At the PBE+D3(BJ) level, 1T-platinum diselenide [P-3m1] (under uniaxial strain of +2.4% in the [1-100] direction) (remark: without LO-TO splitting) shows a highest-frequency Γ mode without LO–TO splitting of 214 cm⁻¹.

At the MACE-MPA-0 (machine-learned potential) level, CaPtCdSn [Amm2] (remark: without LO-TO splitting) shows a highest-frequency Γ mode without LO–TO splitting of 178 cm⁻¹.

Measurements on unstrained BAs (zinc blende, F-43m) find a highest zone-centre phonon of 697.7 cm⁻¹ (single crystal, Raman spectroscopy). According to GFN1-xTB (tight binding), zincblende boron arsenide ((001) plane strained biaxially by -2.4%) (remark: without LO-TO splitting) has a highest-frequency Γ mode without LO–TO splitting of 735 cm⁻¹.

According to PBE, C15 HfNi2 [Fd-3m] (remark: without LO-TO splitting) has a highest-frequency Γ mode without LO–TO splitting of 342 cm⁻¹.

At the LDA level, Ba3P [P63/mcm] (at 6 GPa) (remark: without LO-TO splitting) shows a highest-frequency Γ mode without LO–TO splitting of 284 cm⁻¹.

At the PET-MAD-S 1.6 (machine-learned potential) level, InGaTlSb3 [Imm2] (remark: without LO-TO splitting) shows a highest-frequency Γ mode without LO–TO splitting of 202 cm⁻¹.

According to SevenNet-l3i5 (machine-learned potential), SrAuBi [P63/mmc] (+1% biaxial strain in the (10-10) plane, other dimensions held) (remark: without LO-TO splitting) has a highest-frequency Γ mode without LO–TO splitting of 87 cm⁻¹.

As measured, unstrained PbSe (NaCl type, Fm-3m) has a zone-centre TO phonon of 44 cm⁻¹ (77 K). At the PW91 level, PbSe [Fm-3m] (on the lattice of PbS) (remark: without LO-TO splitting) shows a highest-frequency Γ mode without LO–TO splitting of 70 cm⁻¹.

At the MACE-MPA-0 (machine-learned potential) level, Hf3Zr4In [Pmm2] (remark: without LO-TO splitting) shows a highest-frequency Γ mode without LO–TO splitting of 127 cm⁻¹.

At the MACE-MPA-0 (machine-learned potential) level, ZrMo2N3 [C2/m] (remark: without LO-TO splitting) shows a highest-frequency Γ mode without LO–TO splitting of 513 cm⁻¹.

At the PBEsol level, Ba2AlTaO6 [P4/mmm] (+2% biaxial strain in the (001) plane, other dimensions held) (remark: without LO-TO splitting) shows a highest-frequency Γ mode without LO–TO splitting of 691 cm⁻¹.

According to PET-OMat-S (machine-learned potential), hcp Rh [P63/mmc] (+2.4% uniaxial strain along [11-20], other dimensions held) (remark: without LO-TO splitting) has a highest-frequency Γ mode without LO–TO splitting of 234 cm⁻¹.

When BaSnO3 (cubic perovskite, Pm-3m) is measured, the highest zone-centre phonon is 723 cm⁻¹ (single crystal, LO3 mode, flux-grown, far-IR spectroscopy). According to CHGNet 0.3.0 (machine-learned potential), cubic barium stannate (under uniaxial strain of -0.5% in the [111] direction) (remark: without LO-TO splitting) has a highest-frequency Γ mode without LO–TO splitting of 523 cm⁻¹.

In experiments on Sn0.25Pb0.75Te (alloy, Fm-3m), the highest zone-centre phonon is 35.7 cm⁻¹ (film, 300 K, infrared reflectivity). At the MACE-MPA-0 (machine-learned potential) level, SnPb3Te4 [Pm-3m] (remark: without LO-TO splitting) shows a highest-frequency Γ mode without LO–TO splitting of 72 cm⁻¹.

As measured, unstrained BN (hexagonal, AA' stacking, P63/mmc) has a highest zone-centre phonon of 1366 cm⁻¹ (Raman spectroscopy). At the PET-OMAD-S (machine-learned potential) level, w-BN [P63mc] (-3% biaxial strain in the (10-10) plane) (remark: without LO-TO splitting) shows a highest-frequency Γ mode without LO–TO splitting of 1165 cm⁻¹.

At the vdW-DF-cx level, AgAsBr4 [C2/m] (remark: without LO-TO splitting) shows a highest-frequency Γ mode without LO–TO splitting of 222 cm⁻¹.